Eu2Pt3Si5 (Ibam): calculated and measured properties

### Volume
| source | value | notes |
|---|---|---|
| PBE+U | 18.09 Å³/atom | calculated |
| DFT (r2SCAN) | 17.58 Å³/atom | calculated |
| expt. | 17.51 Å³/atom | 293 K, diffraction |